With r²SCAN, we obtain for the (001) surface of Ca2Pd6Sb (C2/m) (12.1 Å film) a work function φ of 4.5 eV. Calculations on Gd6MoO12 (No. 148) with r²SCAN yield a computed largest spacing between adjacent energy levels near the Fermi level of 2.080 eV and a computed highest occupied to lowest unoccupied eigenvalue gap of 2.080 eV. With PBEsol, we obtain for a neutral Cu vacancy (next to 6 Al, 4 Cu and 2 Ni) in NiCu5Al4 (Cm) (30-atom cell, from the pure elements) a formation energy E_f of 1.0 eV. With HSE06, we obtain for the (010) face of Au6In2Sn (No. 12) (film 8.0 angstroms in thickness) (remark: doubtful: it includes the strain energy of another functional's geometry) a γ_surf of 0.3 J/m². With r²SCAN, we obtain for the (100) face of TiPd2Sn (No. 139) (film 8.5 angstroms in thickness) an electronic density of states near the Fermi level (within about 0.2 eV) of 0.971 states/eV per atom. Calculations on LiBeN (No. 14) with r²SCAN yield a V/N of 8 A^3/atom. As measured, it has a volume of 8.58 Å³/atom (diffraction). Calculations on a neutral Zn-on-Pd antisite defect in SrPdNiZn (No. 160) (relative to the pure elements, supercell of 32 atoms) with r²SCAN yield a formation energy E_f of 0.5 eV. Calculations on a neutral W-on-Cr antisite defect in trirutile Cr2WO6 (supercell of 36 atoms) with r²SCAN (remark: not the ground state) yield an average nearest-neighbor outward relaxation at the defect site of -0.017 Å and a maximum change in position of a host atom of 0.133 Å.